Calculated properties

crystal & symmetry & system & experimental value & method & remark & result \\
\hline
InSbSe3 & - & atomically thin sheet & - & HSE06 & doubtful & electron affinity 4.94 eV \\
monoclinic cobalt diarsenide(001) slab & - & 8.0 Å thick layer & - & GGA-PBE & doubtful: it includes the strain energy of another functional's geometry & surface energy 1.03 J/m² \\
Ru2GaAl & P4/mmm & (110) surface, 6.3 Å film & - & GGA-PBEsol & - & calculated band gap 0.00 eV \\
ordered CaCl1.5Br0.5(11-20) slab & P-6m2, No. 187 & 11.8 Å thick layer & - & revPBE+D3(BJ) & doubtful: it includes the strain energy of another functional's geometry & surface energy 0.21 J/m² \\
AgCa(001) slab & Cmcm, No. 63 & 4.6 Å thick layer & - & GGA-PBEsol & - & surface energy 0.75 J/m² \\
KCl (muriate of potash) & - & (001)-cut slab, ~12 Å thick, outermost K replaced by Au & - & GGA-PBEsol & - & electron affinity 6.01 eV \\
In4Te2SeS & Pm, No. 6 & - & - & PBE+D3(BJ) & - & energy of formation -0.39 eV per atom \\
rutile nickelous fluoride & - & O_{F}, biaxial ε_∥ = -0.8% on (001), doping level 1/16 & undoped NiF2 (P42/mnm): band gap = 9.0 eV & GGA-PBEsol & - & calculated widest gap near the Fermi level 0.411 eV; calculated gap between filled and empty levels 0.154 eV \\
Mg2SiO4 (dimagnesium silicate) & Pbam, No. 55 & Mg_{i} (q = 0), relative to the pure elements, supercell of 28 atoms & - & GGA-PBEsol & - & defect formation energy 7.13 eV \\
Pd3Zn & P63/mmc & - & - & PW91 & - & density of states within about 0.2 eV of the Fermi level 1.057 states/eV per atom \\
vacancy-ordered double perovskite rubidium hexachlorostannate(IV) & - & (111)-oriented surface, 11.7 Å thick layer & bulk Rb2SnCl6 (Fm-3m): optical gap = 4.42 eV (powder, diffuse reflectance) & r²SCAN & - & calculated band gap 3.26 eV \\
MoSSe & - & sheet & - & HSE06 & - & calculated widest gap near the Fermi level 2.268 eV; calculated gap between filled and empty levels 2.268 eV \\
Zn2Mg2SSe3 & P3m1, No. 156 & P_{S}, substitution level 1/4 & - & LDA & doubtful: the moment doesn't fit the electron count, so bands are partly filled on this k-mesh & net spin moment of the cell 0.778 μB; largest spin moment on one atom 0.421 μB \\
CoAgCu & P3m1 & Mn substituting for Co, 25% Mn & - & optB86b-vdW & not the ground state & density of states within about 0.4 eV of the Fermi level 0.797 states/eV per atom; spin polarisation near the Fermi level -50.89 %; net spin moment of the cell 7.945 μB; largest spin moment on one atom 3.402 μB \\
RuPt & P-6m2 & (11-20) surface, 9.6 Å film & - & r2SCAN+rVV10 & doubtful: it includes the strain energy of another functional's geometry & surface energy 2.84 J/m² \\
Sb2Te3 (diantimony tritelluride) & Pnma, No. 62 & atomically thin sheet, 2-layer & - & LDA & - & ionization potential 4.85 eV \\
W8Ti2ZrHf & P3m1, No. 156 & Zr_{Ti} (q = 0) (next to 1 Hf, 3 Ti and 12 W), relative to the pure elements, supercell of 36 atoms & - & GGA-PBE & - & defect formation energy -0.51 eV \\
ZrSSe & Cm, No. 8 & atomically thin sheet, thickness 1 layer & - & r²SCAN & doubtful & electron affinity 5.23 eV \\
omega-Zr & P6/mmm & neutral C interstitial, 36-atom cell, from the pure elements & - & rev-vdW-DF2 & doubtful: it includes the strain energy of another functional's geometry & defect formation energy -1.69 eV \\
AgKO & I4/mmm, No. 139 & Co_{Ag}, substitution level 1/12 & - & r2SCAN+rVV10 & - & net spin moment of the cell 2 μB; largest spin moment on one atom 1.710 μB \\
rocksalt yttrium(III) nitride(110) slab & Fm-3m, No. 225 & 6.9 Å thick layer & - & LDA & - & electron affinity 2.25 eV \\
K2Se3 (dipotassium triselenide) & Cmc2_1, No. 36 & - & volume = 30.89 Å³/atom (diffraction) & LDA & - & volume 27.1 Å³ per atom \\
GeSi7 & P-43m & neutral Si interstitial, 32-atom cell & - & GGA-PBE & - & net spin moment of the cell 0.000 μB; largest spin moment on one atom 0.000 μB \\
scheelite-type lutetium vanadate & - & - & - & GGA-PBE & - & energy of formation -2.96 eV per atom \\
Au2Cu3Al5 & C2/m & - & - & EAM (force field) & doubtful: it relaxed to a cell whose proportions differ from the given one's by over 8% & volume 16.7 Å³ per atom \\
FeNi & C2/m, No. 12 & - & FeNi (tetrataenite, P4/mmm): density = 8.275 g/cm³ (calculated from cell) & GGA-PBEsol & - & lattice constant a 9.193 Å; lattice constant b 2.466 Å; lattice constant c 4.312 Å; density 8.807 g/cm³; mean distance to the nearest neighbour 2.463 Å; β of the conventional cell 117.9 ° \\
NbTaSe2Te2 & P-6m2, No. 187 & Bi_{Se}, substitution level 1/8 & - & PBE+D3(BJ) & - & lattice constant a 3.503 Å; lattice constant c 13.33 Å; mean distance from the doped site to its 3 nearest neighbours 2.977 Å; change in volume per atom 1.364 % \\
Al (aluminium) & - & - & volume = 16.60 Å³/atom (diffraction) & GGA-PBE & - & volume 16.6 Å³ per atom \\
ZnO & P42/mnm & (100) surface, 11.1 Å film & ZnO (P63mc): ionisation energy = 7.82 eV (photothreshold) & PBE0@PBE & - & ionization potential 7.52 eV \\
Cu2ThGe2 & I4/mmm, No. 139 & - & - & r²SCAN & doubtful: it includes the strain energy of another functional's geometry & energy of formation -0.52 eV per atom \\
WHfO4 & P2_1, No. 4 & - & - & GGA-PBE & without LO-TO splitting & top optical phonon 738 cm⁻¹ \\
CdPbSe2 & P3m1, No. 156 & Cd_{Pb} (q = 0) (site 2 of 2), relative to the pure elements, supercell of 32 atoms & - & PET-MAD-S 1.6 (machine-learned potential) & doubtful: it includes the strain energy of another functional's geometry & defect formation energy 0.16 eV \\